Formula	Space group	Case	Method	Volume [Å³ per atom]	expt.
C14 TiMn2	-	(0001) biaxial strain, ε = -1.5%	DFT (r2SCAN)	12	unstrained TiMn2 (P63/mmc): volume = 13.38 Å³/atom (diffraction)
Ba2SmV2O7	I4/mmm	-	PBE+U	14	-
RuCoNi2Ge4 (ruthenium cobalt nickel germanide)	Pm	-	DFT (PBEsol)	13	-
anatase HfO2	-	-	DFT (PBEsol)	14	HfO2 (P21/c): volume = 11.53 Å³/atom (diffraction)
Ga2TeSe	P-6m2	at p = 8 GPa	PBE+D3(BJ)	23	-
NbTaSi2 (niobium tantalum silicide)	Pmm2	at p = 2.5 GPa	DFT (PBE)	16	-
beta-SbO2	C2/c	-	PET-MAD-S 1.6 (machine-learned potential)	13	volume = 12.66 Å³/atom (diffraction)
HfMnW	Imma	-	DFT (PBE)	16	-
SnO (tin oxide)	Pmn21	-	SevenNet-0+D3(BJ) (machine-learned potential)	18	SnO (P4/nmm): volume = 17.48 Å³/atom (diffraction)
cubic K2SnBr6	Fm-3m	-	DFT (PBE)	36	-
Ti2CN	P-3m1	+1.5% uniaxial strain parallel to [0001]	GFN1-xTB (tight binding)	10	-
marcasite-type RuSb2	Pnnm	-	DFT (PBEsol)	21	volume = 21.05 Å³/atom (diffraction)